Simulation summary

cubic perovskite barium titanium oxide by r2SCAN → B_0 179 GPa [observed: bulk modulus = 200 GPa (cubic perovskite)]
HfTi4CN4 [Imm2] by PET-MAD-S 1.6 (machine-learned potential) → B_0 246 GPa
RuTaO4 [Cmmm] by PET-OMat-S (machine-learned potential) → B_0 215 GPa
C40 vanadium disilicide [P6_422] by LDA → B_0 193 GPa [observed: bulk modulus = 167.2 GPa (single crystal, Hill average of measured single-crystal elastic constants)]
ZrHfCSe [R3m] by SevenNet-0 (machine-learned potential) → B_0 145 GPa
NaCs2SbCl6 double perovskite [Fm-3m] by PBEsol → B_0 21 GPa
Ru2Y2GeSi [Pmn2_1] by PET-OMat-S (machine-learned potential) → B_0 121 GPa
In2YN3 [P-3m1], on the lattice of YSc2N3 by PBE → B_0 221 GPa
ordered MoSe0.5Te1.5 [P-6m2], P3m1 order with 15% unlike pairs by LDA → B_0 47 GPa
vacancy-ordered double perovskite cesium hexaiodozirconate by PBEsol → B_0 11 GPa
Au3AlTh2 [P-6m2] by MACE-MPA-0 (machine-learned potential) → B_0 101 GPa
AlGaAsSb [P3m1] by LDA → B_0 64 GPa
AlLuLa2O6 [C2/m] by MACE-MPA-0+D3(BJ) (machine-learned potential) → B_0 174 GPa
TaP [I41md] by PBE → B_0 205 GPa [observed: bulk modulus = 225 GPa (synchrotron XRD in a diamond anvil cell)]
zirconium monoarsenide [Fm-3m] by PBEsol → B_0 130 GPa
In2Ni3Pd3Sb2 [Pmm2] by PET-OMat-S (machine-learned potential) → B_0 115 GPa
HfTaO4 [P21/c] by MACE-MPA-0 (machine-learned potential) → B_0 216 GPa
RuPdPt2Si4 [Pm] by PET-OMat-S (machine-learned potential) → B_0 176 GPa
ordered Ta0.5Nb0.5C [P4/mmm] by PET-MAD-S 1.6 (machine-learned potential) → B_0 235 GPa
NiMoSi2 [P2_1] by PET-OMat-S (machine-learned potential) → B_0 181 GPa
lanthanum mononitride [P6_3mc], on the lattice of AcN by r2SCAN → B_0 54 GPa [observed: LaN (rocksalt (B1), Fm-3m): bulk modulus = 135 GPa (powder, 300 K, high-pressure XRD)]
CrMo5Ti2N8 [P3m1] by PET-OMat-S (machine-learned potential) → B_0 310 GPa
titanium orthosilicate [F-43m], on the lattice of ZrSiO4 by MACE-MPA-0 (machine-learned potential) → B_0 56 GPa
NiMgO2 [P-3m1] by rigid-ion Morse (force field) → B_0 180 GPa
rock-salt manganese monosulfide by PBE (remark: not the ground state) → B_0 54 GPa [observed: bulk modulus = 72 GPa]
molybdenum by r2SCAN → B_0 273 GPa [observed: bulk modulus = 261 GPa (fiber)]
Ga2Al2P3As [R3m] by MACE-MPA-0 (machine-learned potential) → B_0 86 GPa
NaCl-type lanthanum monobismuthide by PBEsol → B_0 53 GPa [observed: bulk modulus = 52 GPa (rock salt (B1), powder, high-pressure synchrotron XRD)]
Al2PCl2Br [P2/m] by PBE+D3(BJ) → B_0 14 GPa
CsGeCl3 [R3m] by PBEsol → B_0 13 GPa
Sn2CGe [P3m1] by PET-MAD-S 1.6 (machine-learned potential) → B_0 71 GPa
NbSi5C6 [P3m1] by GFN1-xTB (tight binding) → B_0 182 GPa